{"compound": "ordered Mg₀.₂₅Cd₀.₂₅Zn₀.₅Se", "space_group": "I-42m", "system": "aluminum interstitial", "method": "the study of a defect (r²SCAN+rVV10, against HSE06's band edges)", "defect's formation energy in mid-gap, under the growth that favours it [eV]": 2.16, "interstitial's formation energy in mid-gap, from its element [eV]": 1.72}
{"compound": "ordered Na₁.₅Li₀.₅HfS₃", "space_group": "C2/m", "system": "bismuth-for-hafnium substitution", "method": "the study of a defect (r²SCAN, against HSE06's band edges)", "defect's formation energy in mid-gap, under the growth that favours it [eV]": 0.12}
{"compound": "CuAu₂", "space_group": "I4/mmm", "method": "r2SCAN", "density [g/cm³]": 16.27, "energy above competing phases [meV/atom]": -5, "cohesive energy [eV/atom]": 3.63, "states at Fermi level [per eV per atom]": 0.28}
{"compound": "MgAu5Ga", "space_group": "P4/mmm", "system": "(113) surface", "method": "r2SCAN", "work function [eV]": 4.71}
{"compound": "ordered Mg₀.₇₅Cd₀.₂₅S", "space_group": "P-43m", "system": "gold-for-magnesium substitution", "method": "the study of a defect (r²SCAN, against HSE06's band edges)", "defect's formation energy in mid-gap, under the growth that favours it [eV]": 1.33}
{"compound": "Sr3Sc4O9", "space_group": "R3", "method": "r²SCAN0", "magnetic moment [μB/atom]": 0.00}
{"compound": "alpha-NaAlO₂", "method": "r²SCAN+rVV10, averaged at 300 K", "mean hole mass [mₑ]": 3.02}
{"compound": "ordered Mg₀.₄Cd₀.₂Zn₀.₄Te", "space_group": "I-4m2", "system": "lithium-for-magnesium substitution", "method": "r²SCAN+rVV10, against HSE06's band edges", "defect's deepest level, from the nearer band edge [eV]": 0.20, "defect's acceptor level, above the valence-band top [eV]": 0.20}
{"compound": "(0 1 0)-oriented Pr₂Pt₃ surface", "space_group": "Cmce", "method": "the study of adsorption in HSE06+D4 (starting from r²SCAN's structures)", "adsorption energy of H by HSE06+D4 [eV]": -0.75, "adsorption energy of CO by HSE06+D4 [eV]": -1.86, "adsorption energy of H less that of CO by HSE06+D4 [eV]": 1.11}
{"compound": "Mg7Al22O40", "space_group": "Cm", "method": "HSE06", "volume [Å³/atom]": 9.4}
{"compound": "Ni3Pd", "space_group": "I4/mmm", "system": "(112) surface", "method": "r2SCAN", "work function [eV]": 4.76}
{"compound": "1T-SnSe₂", "space_group": "P-3m1", "system": "neutral vacancy on the selenium sublattice", "method": "r²SCAN+rVV10", "change of the net moment by a vacancy [μB]": 0.00}
{"compound": "Sc₄ZnAl₃", "space_group": "R-3m", "method": "r2SCAN", "bulk modulus [GPa]": 82}
{"compound": "Sc₂₄Ge₈ON₁₆", "space_group": "P-6m2", "system": "spin polarization neglected", "method": "r2SCAN", "formation energy [eV/atom]": -1.71}
{"compound": "NaAu2Zn3", "space_group": "P6/mmm", "system": "(10-10) surface", "method": "r2SCAN", "remark": "on the NaZn side of (10−10), C next to Na and Zn, H to Zn", "barrier to splitting gaseous CH4 in r2SCAN [eV]": 1.861, "barrier to splitting adsorbed CH4 in r2SCAN [eV]": 1.95, "transition-state energy for splitting CH4 in r2SCAN [eV]": 1.86}
{"compound": "(1 0 1)-oriented Zr₄BN₃ surface", "space_group": "Cmcm", "method": "r²SCAN+rVV10", "surface energy [J/m2]": 2.02}
{"compound": "Lu₂CSe", "space_group": "P6₃/mmc", "method": "r2SCAN", "volume [Å³/atom]": 18.6}
{"compound": "(0001)-oriented CeIr₃ surface", "space_group": "R-3m", "method": "r2SCAN", "remark": "on (0001), next to Ce and Ir", "barrier to splitting adsorbed H2 in r2SCAN [eV]": 0.03, "transition-state energy for splitting H2 in r2SCAN [eV]": -0.21}
{"compound": "LiPtSb₂", "space_group": "P-3m1", "method": "r²SCAN+rVV10", "volume [Å³/atom]": 21.1}
{"compound": "HfSe₂", "space_group": "P-3m1", "system": "chlorine-for-selenium substitution", "method": "a hydrogen-like model (on r²SCAN+rVV10's band mass)", "remark": "a hydrogen-like estimate", "defect's donor level by HSE06, below the conduction-band bottom [eV]": 0.01, "defect's deepest level by HSE06, from the nearer band edge [eV]": 0.01}
{"compound": "Y₆Co₂In", "space_group": "Immm", "method": "PBEsol", "magnetic moment [μB/atom]": 0.00}
{"compound": "(3 1 0)-oriented Zr₄N₅ surface", "space_group": "I4/m", "method": "r2SCAN", "remark": "on (310), next to N and Zr", "barrier to splitting gaseous H2 in r2SCAN [eV]": 0.087, "barrier to splitting adsorbed H2 in r2SCAN [eV]": 0.23, "transition-state energy for splitting H2 in r2SCAN [eV]": 0.09, "energy of H2's fragments side by side in r2SCAN [eV]": -0.44}
{"compound": "Zr₂GaC", "space_group": "P6₃/mmc", "system": "Rh at infinite dilution", "method": "r2SCAN", "heat of solution of Rh [eV]": -0.12, "heat of solution of Rh at saturation [eV]": 1.13, "change of volume by one atom of Rh [Å³]": -2.7}
{"compound": "CeMnSi2", "space_group": "Cmcm", "method": "r2SCAN", "largest atomic moment [μB]": 3.41, "magnetisation [T]": 0.00, "size of the spin polarisation at Fermi level [%]": 0.00, "lead of parallel spins over the best other order [meV per magnetic atom]": -71, "lab value": "ordered moment = 2.24 μB (TbFeSi2 type, for Mn, neutron diffraction), saturation moment per atom = 0.5 μB (powder, 4.2 K, magnetisation extrapolated to infinite field)"}
{"compound": "BiOsSb₁₄Te₂₄", "space_group": "Cm", "method": "r²SCAN+rVV10", "density [g/cm³]": 6.65, "energy above competing phases [meV/atom]": 33, "cohesive energy [eV/atom]": 2.87, "states at Fermi level [per eV per atom]": 0.23}
{"compound": "Y₄TeS₂", "space_group": "Cmcm", "method": "r2SCAN", "density [g/cm³]": 5.25, "energy above competing phases [meV/atom]": 54, "cohesive energy [eV/atom]": 5.23, "states at Fermi level [per eV per atom]": 0.51}
{"compound": "(0 1 0)-oriented wurtzite-derived Zn₃MoN₄ surface", "method": "r2SCAN", "surface energy [J/m2]": 0.97}
{"compound": "π-GdBO₃", "space_group": "C2/c", "method": "r2SCAN", "bulk modulus [GPa]": 171, "lab value": "GdBO3 (monoclinic pseudo-vaterite, C2/c): bulk modulus = 170 GPa (nanostructure, 300 K, synchrotron powder XRD in diamond anvil cell)"}
{"compound": "Cu₃GeP₇", "space_group": "P2₁/m", "method": "an optimally tuned hybrid with spin-orbit coupling", "calculated band gap [eV]": 0.45}
{"compound": "ZnSn₂O₅", "space_group": "Cmcm", "method": "r2SCAN", "depth of the self-trapped hole's level [eV]": 0.98, "hole self-trapping energy [eV]": 0.374}
{"compound": "Hf₄N", "space_group": "Pm-3m", "system": "spin polarization neglected", "method": "r2SCAN", "formation energy [eV/atom]": -0.76}
{"compound": "half-Heusler LiInGe", "space_group": "F-43m", "system": "no spin", "method": "r²SCAN+rVV10", "calculated band gap [eV]": 0.00}